Computed values

DFT (PBEsol) predicts that rhombohedral Bi2TeS [R3m] has a volume of 27.6 Å³ per atom.
PET-OMAD-S (machine-learned potential) gives monoclinic Mg2TaN3 [C2/c] a volume of 12.2 Å³ per atom.
PET-OMat-S+D3(BJ) (machine-learned potential) predicts that Al2PAs [R3m] (+2.25% biaxial strain in the (0001) plane) has a volume of 22.2 Å³ per atom.
HSEsol predicts that Ti4Fe [I4/m] has a volume of 14.9 Å³ per atom.
r2SCAN+D3(BJ)-ATM predicts that GeHfO4 [P21/c] has a volume of 10.8 Å³ per atom. When GeHfO4 (I41/a) is measured, the volume is 10.34 Å³/atom (diffraction).
DFT (PBEsol) predicts that In3GaSbAs3 [R3m] has a volume of 28.3 Å³ per atom.
rVV10 gives trigonal Sn2PtS3Se3 [P3m1] (+1.2% uniaxial deformation along [0001]) a volume of 23.8 Å³ per atom.
r2SCAN meta-GGA predicts that vacancy-ordered double perovskite Rb2SnCl6 [Fm-3m] has a volume of 29.3 Å³ per atom. In the lab, Rb2SnCl6 (Fm-3m) shows a volume of 28.94 Å³/atom (diffraction).
PET-OMAD-S (machine-learned potential) gives rhombohedral ScAlN2 [R3m] (under 12 GPa) a volume of 11.5 Å³ per atom.
DFT (PBEsol) gives orthorhombic LaTaN2O [Fmm2] a volume of 13.0 Å³ per atom.
DFT (PBEsol) predicts that AlB2N3 [Cmc21] (at 12 GPa) has a volume of 6.9 Å³ per atom.
HSE06 hybrid DFT gives trigonal Zn6S3Se2Te [P3m1] ((0001) biaxial strain, ε = -0.75%) a volume of 22.2 Å³ per atom.
mBEEF gives orthorhombic Pb2CdSSe2 [Imm2] a volume of 26.5 Å³ per atom.
r2SCAN+D3(BJ) gives rhombohedral ZrTi2Se6 [R-3] a volume of 23.1 Å³ per atom.
HSE12 gives half-Heusler MgPtSn a volume of 20.7 Å³ per atom.
r2SCAN meta-GGA gives trigonal SnCd2Zn3Te6 [P3m1] a volume of 33.2 Å³ per atom.